ordered GeS0.2Se0.4Te0.4 (Cm)
functional: DFT-PBEsol
cell parameter a: 28.54 angstrom
lattice parameter b: 3.991 angstrom
c-axis lattice parameter: 4.127 angstrom
crystal density: 5.743 g/cm^3
average nearest-neighbor distance: 2.662 angstrom
angle β between the conventional lattice vectors a and c: 96.11 °

NiAs-type SnCu, Au substituting for Cu, 6.25% Au-doped
functional: DFT (LDA)
cell parameter a: 4.092 angstrom
c-axis lattice parameter: 4.973 angstrom
mean dopant–neighbour distance over the 8 closest atoms: 2.709 angstrom
relative change in volume per atom: 1.518 %

cubic CsPbCl3 (Pm-3m)
functional: DFT-PBEsol
cell parameter a: 5.615 angstrom
crystal density: 4.187 g/cm^3
average nearest-neighbor distance: 3.040 angstrom
average distance from Cl to its 2 nearest neighbors: 2.808 angstrom
observed: a = 5.605 Å (perovskite, high-temperature form, above 47 C), density = 4.168 g/cm³ (cubic perovskite, 323 K, X-ray)

Si2N2O (Cmc2_1), Cl substituting for O, 1/6 substitution
functional: DFT-PBEsol
cell parameter a: 9.265 angstrom
lattice parameter b: 5.524 angstrom
c-axis lattice parameter: 4.864 angstrom
mean dopant–neighbour distance over the 2 closest atoms: 2.213 angstrom
relative change in volume per atom: 3.697 %

half-Heusler ScNiSb (F-43m)
functional: DFT-PBEsol
cell parameter a: 6.031 angstrom
crystal density: 6.824 g/cm^3
average nearest-neighbor distance: 2.612 angstrom
shortest interatomic distance d_min: 2.612 angstrom
observed: a = 6.07 Å (X-ray diffraction)

Al4P3As (Amm2), under -1% of biaxial strain in the (001) plane
functional: DFT-PBE
cell parameter a: 3.893 angstrom
lattice parameter b: 7.786 angstrom
c-axis lattice parameter: 11.23 angstrom

ordered In0.25Ga0.75S (P3m1), Te substituting for S (site 2 of 4), 1/16 substitution
functional: r2SCAN+D3(BJ)
cell parameter a: 3.675 angstrom
c-axis lattice parameter: 15.91 angstrom
mean dopant–neighbour distance over the 3 closest atoms: 2.601 angstrom
relative change in volume per atom: 3.159 %

LiPdGa2 (Fm-3m), Cu substituting for Pd, 1 in 8
functional: DFT-PBEsol
cell parameter a: 6.088 angstrom
mean dopant–neighbour distance over the 8 closest atoms: 2.613 angstrom
relative change in volume per atom: -0.387 %

anti-ReO3 Cu3N
functional: DFT (r2SCAN)
cell parameter a: 3.796 angstrom
observed: a = 3.81 Å (D0_9)

NbMo3C2N2 (P3m1), at a (0001) biaxial strain of +1.2%
functional: DFT-PBE
cell parameter a: 2.945 angstrom
c-axis lattice parameter: 11.40 angstrom

Li-Al compound Li9Al4 (P-1), Ge substituting for Al (site 1 of 2), 1/8 substitution
functional: DFT-PBEsol
cell parameter a: 4.407 angstrom
lattice parameter b: 5.307 angstrom
c-axis lattice parameter: 9.515 angstrom
mean dopant–neighbour distance over the 14 closest atoms: 2.902 angstrom
relative change in volume per atom: -1.676 %

CaZn2Sb2 (calcium zinc antimonide) (P-3m1), As substituting for Sb, 1/12 substitution
functional: DFT-PBEsol
cell parameter a: 4.394 angstrom
c-axis lattice parameter: 7.307 angstrom
mean dopant–neighbour distance over the 4 closest atoms: 2.553 angstrom
relative change in volume per atom: -1.575 %

Sr2CN2Cl2 (C2/m), S substituting for N, 25% S-doped
functional: DFT-PBEsol
cell parameter a: 9.674 angstrom
lattice parameter b: 4.459 angstrom
c-axis lattice parameter: 7.286 angstrom
average distance from the dopant site to its nearest neighbor: 1.728 angstrom
relative change in volume per atom: 7.427 %

AgCl (silver chloride), (110) film, ~10 Å thick
functional: DFT-PBEsol
cell parameter a: 3.853 angstrom
lattice parameter b: 5.449 angstrom
average nearest-neighbor distance: 2.656 angstrom
thickness excluding van der Waals radii: 7.740 angstrom

LiFeP (P4/nmm)
functional: DFT-PBEsol
cell parameter a: 3.649 angstrom
observed: a = 3.698 Å (tetragonal 111-type, 300 K, powder XRD)

AlInGa2O6 (R3), Si substituting for Ga (site 1 of 2), 1 in 8
functional: DFT (r2SCAN)
cell parameter a: 5.076 angstrom
c-axis lattice parameter: 13.57 angstrom
mean dopant–neighbour distance over the 6 closest atoms: 1.852 angstrom
relative change in volume per atom: 0.159 %

GeBiInTe4, Pb substituting for Bi in a sheet, biaxially strained in plane by +1%, doped at 1 in 4
functional: DFT-PBE
cell parameter a: 4.377 angstrom
thickness excluding van der Waals radii: 10.63 angstrom
mean dopant–neighbour distance over the 6 closest atoms: 3.247 angstrom
per-atom area change ΔA/A_0: 0.000 %

HgIn2Se4 (mercury indium selenide) (C2)
functional: DFT (r2SCAN)
cell parameter a: 8.408 angstrom
lattice parameter b: 11.66 angstrom
c-axis lattice parameter: 5.946 angstrom
crystal density: 6.008 g/cm^3
average nearest-neighbor distance: 2.621 angstrom
average distance from In to its 4 nearest neighbors: 2.611 angstrom
observed: HgIn2Se4 (tetragonal, I-4): density = 6.331 g/cm³ (calculated from lattice parameters)

In2Al4P3As3 (Cm)
functional: DFT (r2SCAN)
cell parameter a: 13.37 angstrom
lattice parameter b: 4.042 angstrom
c-axis lattice parameter: 11.45 angstrom

Mo2SeTe3 (P3m1), Sb substituting for Se, 1 in 4
functional: rev-vdW-DF2
cell parameter a: 3.501 angstrom
c-axis lattice parameter: 13.63 angstrom
mean dopant–neighbour distance over the 3 closest atoms: 2.738 angstrom
relative change in volume per atom: 0.277 %

Na-Sn compound NaSn3 (Pm-3m)
functional: DFT (r2SCAN)
cell parameter a: 4.712 angstrom
crystal density: 6.018 g/cm^3
average nearest-neighbor distance: 3.332 angstrom
average distance from Sn to its 12 nearest neighbors: 3.332 angstrom

α-MoTe2, at a (0001) biaxial strain of +2%
functional: rev-vdW-DF2
cell parameter a: 3.604 angstrom
c-axis lattice parameter: 13.90 angstrom
observed: unstrained MoTe2 (2H, P63/mmc): a = 3.517 Å

ordered Si0.5Ge0.5 (P1), Al substituting for Si (site 3 of 6), 1/12 substitution
functional: DFT-PBE
cell parameter a: 3.992 angstrom
lattice parameter b: 6.865 angstrom
c-axis lattice parameter: 10.56 angstrom
mean dopant–neighbour distance over the 4 closest atoms: 2.462 angstrom
relative change in volume per atom: 1.175 %

Na2CO3 (P63/mmc)
functional: DFT (r2SCAN)
cell parameter a: 5.217 angstrom
c-axis lattice parameter: 6.096 angstrom
crystal density: 2.450 g/cm^3
average nearest-neighbor distance: 1.680 angstrom
average distance from Na to its 6 nearest neighbors: 2.458 angstrom
observed: a = 5.22, c = 6.75 Å (α, Na2SO4(I) type, high-temperature hexagonal phase); Na2CO3 (C2/m): density = 2.533 g/cm³ (given as specific gravity)